DFT results

PBEsol predicts that CsGeI₂Br in Pmmm (under biaxial strain of +1% in the (001) plane) has a mean atomic volume of 38 Å³/atom.
PW91 gives Li₂NaF₃ in P3̄m1 a calculated bandgap of 7.5 eV.
PBEsol gives MnGeO₄ in Cmmm (remark: not the ground state) a magnetization M of 0.5 μ_B/atom.
PET-OMat-S (machine-learned potential) gives NiSi₃P₄ in I4̄2m (at 4 gigapascals) a mean atomic volume of 17 Å³/atom. In the lab, NiSi3P4 (I-42m) at ambient pressure shows a volume of 17.22 Å³/atom (diffraction).
r2SCAN predicts that Zn₅Se₃Te₂ in Imm2 (+2% axial strain in the [001] direction) has a hole effective mass mh* harmonically averaged over directions of 0.386 m_e, an E(ε) − E(0) of 1.474 meV per atom and a uniaxial stress (tension positive) of 0.978 GPa.
PBE0@PBE predicts that bixbyite gallium oxide (at 20 gigapascals) has a calculated minimum direct energy gap of 5.523 eV. Experimentally, Ga2O3 (β, C2/m) at ambient pressure has a smallest direct gap of 4.9 eV (ARPES).
PBEsol gives Ni3Sn2Sb2 in C2/m a mean atomic volume of 18 Å³/atom.
SCAN predicts that TiSiO4 in F-43m (remark: doubtful: it includes the strain energy of another functional's geometry) has a heat of formation of -3.2 eV/atom.